DFT results

| Formula | Symmetry | System | Functional | Remark | Result | observed |
|---|---|---|---|---|---|---|
| SnPtS$_{4}$ | #10 | 2D sheet, 3-layer | PBE+D3(BJ) | - | average nearest-neighbour interatomic distance 2.430 Å; geometric thickness (center to center of the outermost atoms) 13.49 Å; mean interlayer distance 5.338 Å | - |
| In$_{2}$Si$_{25}$C$_{27}$ | #44 | intermediate pair | r2SCAN meta-GGA | doubtful: the moment doesn't fit the electron count, so bands are partly filled on this k-mesh | net spin magnetisation per cell 0.729 μB; highest spin magnetic moment among all atomic sites 0.094 μB | - |
| K$_{2}$RbAu$_{3}$Sb$_{2}$ | #160 | - | DFT (PBEsol) | - | polycrystalline longitudinal elastic wave velocity v$_{l}$ 2.208 km/s; polycrystalline shear wave velocity 1.136 km/s; Θ$_{D}$ (elastic) 121.1 K | - |
| MgZn3O4 | P3m1 | Ag substituting for Zn (site 4 of 6), 16.7% Ag | LAK | - | net spin magnetisation per cell 1 μB; highest spin magnetic moment among all atomic sites 0.536 μB | - |
| BiSb3S3Te3 | - | Se substituting for Te (site 1 of 3) in a sheet, 1 in 6 | DFT (PBE) | doubtful | IP 5.0 eV | - |
| Sn$_{2}$Ge$_{3}$Si$_{7}$ | #8 | - | DFT (PBE) | - | atomic volume 24 Å^3/atom | - |
| BeGeAsP | Pm | - | DFT (PBE) | - | cell length a 6.539 Å; lattice parameter b 3.782 Å; c-axis length 6.557 Å | - |
| Cu(111) slab | #225 | film 10.3 angstroms in thickness | PW91 | doubtful: it includes the strain energy of another functional's geometry | surface energy per unit area 1.3 J/m2 | Cu (Fm-3m): mean surface energy = 1.67 J/m² |
| AlN | #225 | - | r2SCAN meta-GGA | - | atomic volume 8 Å^3/atom | AlN (P63mc): volume = 10.43 Å³/atom (diffraction) |
| NbMo | Pm-3m | (110) surface, 13.7 Å film | DFT (PBEsol) | - | DOS within ~0.2 eV of E$_{F}$ 0.822 states/eV per atom | - |
| W$_{4}$Ag | #139 | - | MACE-MPA-0 (machine-learned potential) | - | G$_{Hill}$ 79.66 GPa; polycrystalline Young's modulus (Hill) 213.4 GPa; stiffness matrix element C11 310.4 GPa; stiffness matrix element C12 203.0 GPa; stiffness matrix element C13 169.7 GPa; stiffness matrix element C33 295.0 GPa | - |
| NaGeI$_{3}$ | #11 | - | MACE-MPA-0+D3(BJ) (machine-learned potential) | - | formation energy -1.0 eV per atom | - |
| Ta$_{2}$NbN$_{3}$ | #143 | $\mathrm{Sb_{Ta}}$ (site 4 of 4), dopant: Sb, 8.33% | DFT (PBEsol) | - | cell length a 5.217 Å; c-axis length 5.848 Å; average distance from the dopant site to its 6 nearest neighbors 2.307 Å; atomic volume change ΔΩ/Ω$_{0}$ 2.188 % | - |
| CuPt-ordered In$_{0.5}$Al$_{0.5}$P | #160 | $\mathrm{S_{P}}$ (next to 3 Al and 1 In), 1-in-14 replacement | r2SCAN meta-GGA | doubtful: it includes the strain energy of another functional's geometry | ΔE$_{sub}$ 0.6 eV | - |
| tetragonal AgGaS$_{2}$(110) slab | - | film 8.0 angstroms in thickness | DFT-LDA | - | IP 6.2 eV | - |
| In3AlO6 | R3 | - | DFT-LDA | - | formation energy -2.3 eV per atom | - |
| HgZn$_{2}$S$_{2}$Se | #44 | - | PET-OMAD-S (machine-learned potential) | - | formation energy -0.6 eV per atom | - |
| MgAl$_{2}$H$_{8}$ | - | $\mathrm{Cd_{Al}}$ in a sheet, 1-in-8 replacement | HSE06 hybrid DFT | - | calculated energy of the lowest unoccupied state relative to the highest occupied state 2.783 eV; highest spin magnetic moment among all atomic sites 0.328 μB | - |
| ordered MoS$_{0.25}$Se$_{1.75}$ | #156 | $\mathrm{Al_{Mo}}$ (site 2 of 4), 1-in-12 replacement | DFT-LDA | doubtful: it includes the strain energy of another functional's geometry | ΔE$_{sub}$ 2.7 eV | - |
| Hf$_{3}$TiCN$_{3}$ | #160 | - | LAK | - | DOS within ~0.4 eV of E$_{F}$ 0.290 states/eV per atom | - |
| CdMgAlGa$_{3}$O$_{8}$ | #160 | - | SevenNet-0 (machine-learned potential) | - | G$_{Hill}$ 58.29 GPa; polycrystalline Young's modulus (Hill) 156.2 GPa; maximum zone-centre phonon frequency ω$_{max}$ of the modelled cell 737.8 cm^-1; mixing energy relative to CdMgGa$_{4}$O$_{8}$ and CdMgAl$_{4}$O$_{8}$ in the F$\bar{4}$3m structure 1.348 meV per atom; Voigt-Reuss-Hill Poisson ratio ν$_{VRH}$ 0.340; polycrystalline longitudinal elastic wave velocity v$_{l}$ 6.698 km/s | - |
| Y2Sc3InN6 | Pm | neutral Y vacancy (site 1 of 2), 36-atom cell | DFT-LDA | doubtful: the moment doesn't fit the electron count, so bands are partly filled on this k-mesh | net spin magnetisation per cell 0.624 μB; highest spin magnetic moment among all atomic sites 0.097 μB | - |
| W$_{3}$MoSSe$_{7}$ | #156 | $\mathrm{Ta_{W}}$ (site 3 of 3), 1-in-9 replacement | PBE+D3(BJ) | - | cell length a 3.277 Å; c-axis length 25.29 Å; average distance from the dopant site to its 6 nearest neighbors 2.562 Å; atomic volume change ΔΩ/Ω$_{0}$ 0.441 % | - |
| WP2 | Cmc21 | (010) surface, 16.7 Å film | DFT (PBE) | - | DOS within ~0.2 eV of E$_{F}$ 0.316 states/eV per atom | - |